Q: What does LDA give for orthorhombic ZrNi2Si2 in Fmmm?
A: The calculated electronic band gap is 0.00 eV.

In experiments on unstrained TaNi2 (I4/mmm), the volume is 13.11 Å³/atom (diffraction).
Task: estimate the rev-vdW-DF2 result for tetragonal TaNi2 in I4/mmm (+2% uniaxial strain along [110]).
Answer: volume per atom 13.2 Å^3/atom